First-principles data

r2SCAN run on Co2 Hf1 Mn2 Zn1 (space group #44), 1 + 1 superlattice (remark: not the ground state; doubtful: it relaxed to a cell whose proportions differ from the given one's by over 8%) finished: magnetic moment = 1.40 μB/atom
MACE-MPA-0 (machine-learned potential) run on Ce1 Co1 H1 Si1 (space group #129) finished: G_Hill = 58.61 GPa, polycrystalline Young's modulus (Hill) = 145.8 GPa, stiffness matrix element C11 = 203.2 GPa, stiffness matrix element C12 = 49.31 GPa, stiffness matrix element C13 = 66.48 GPa, stiffness matrix element C33 = 109.6 GPa
HSE06 run on Fe1 Nb2 (space group #139) (remark: doubtful: it includes the strain energy of another functional's geometry) finished: ΔEf = 0.14 eV atom⁻¹
r2SCAN run on Zr6CdIn (space group F4132), 2 + 2 superlattice finished: theoretical density = 7.216 g/cc, mean distance to the closest neighbouring atom = 2.897 Å, lattice constant a = 11.26 Å, average distance between In and its 12 nearest neighbours = 3.152 Å, average distance between Cd and its 12 nearest neighbours = 3.141 Å
v2-sregTM run on Au1 Pd2 Zn1 (space group #123) finished: density of states N(E) averaged over approximately EF ± 0.4 eV = 0.510 states/eV per atom
LDA run on Ge1 Li1 Lu1 Pd1 (space group #216) finished: electron band mass = 0.31 m_0
r2SCAN run on Hf1 Mo2 N4 Ti1 V4 (space group #31), 2 + 2 superlattice finished: theoretical density = 8.114 g/cc, mean distance to the closest neighbouring atom = 2.040 Å, lattice constant a = 4.182 Å, b lattice parameter = 8.465 Å, lattice parameter c = 7.841 Å, average distance between Ti and its 3 nearest neighbours = 2.069 Å
LDA run on Al1 Cu1 (space group #221) finished: density of states N(E) averaged over approximately EF ± 0.4 eV = 0.324 states/eV per atom
rev-vdW-DF2 run on ZrTiSe4 (space group P2/m) finished: average volume per atom = 23.2 A^3/atom; vs experiment: volume 23.13 Å³/atom (diffraction)
rVV10 run on Ca2 In2 S5, 2D slab, two layers, parallel, S over S finished: computed VBM–CBM gap = 0.59 eV
PBEsol+D3(BJ) run on ordered Rb0.5K0.5O (space group #39), 1 + 1 superlattice (remark: doubtful: it includes the strain energy of another functional's geometry) finished: ΔEf = -1.19 eV atom⁻¹
WC run on C1 N2 Zr6 (space group #162) finished: density of states N(E) averaged over approximately EF ± 0.4 eV = 0.839 states/eV per atom
SevenNet-0 (machine-learned potential) run on C3 Cr1 Ta1 Zr1 (space group #44) finished: average volume per atom = 11.2 A^3/atom
PBEsol run on Ga1 Ir1 Ru1 Ti1 (space group #156), 3 + 3 superlattice finished: Debye temperature from elastic constants = 419.3 K
PBEsol run on Au1 Cu1 Hg1 La1 (space group #12), 2 + 2 superlattice finished: computed VBM–CBM gap = 0.00 eV
PBEsol run on Re2 S2 Se1 Te1 (space group #44), 1 + 1 superlattice finished: ΔEf = -0.46 eV atom⁻¹